Simulation summary

Fe3O4 (iron(II,III) oxide) [Cmcm], As_O defect (site 2 of 3), 1 in 24 / GGA-PBEsol / largest spin moment on one atom: 3.554 μB
O6V2W [P4_2/mnm] / HSEsol / largest spin moment on one atom: 1.620 μB; vs measured: ordered moment = 0.9 μB (for V, neutron powder diffraction)
S3TeVW [P3m1] / HSE06+D3(BJ) / largest spin moment on one atom: 1.274 μB
Mn3TeO8 [P2] / HSE06 / largest spin moment on one atom: 3.536 μB
GdF3 [Pnma], (010) surface, 3.5 Å film / r²SCAN / largest spin moment on one atom: 6.917 μB
D019 Fe3Ga [P63/mmc], Mn substituting for Fe, 1 in 18 / r²SCAN / largest spin moment on one atom: 3.315 μB
Cl2Co2O4Sr3(101) surface [I4/mmm], 11.4 Å film / HSE12s (remark: doubtful: the run may have ended in a false, metastable or unconverged electronic or spin state) / largest spin moment on one atom: 2.664 μB
SrCoAsO6 [P312], (11-20) surface, 4.9 Å film / GAM / largest spin moment on one atom: 1.210 μB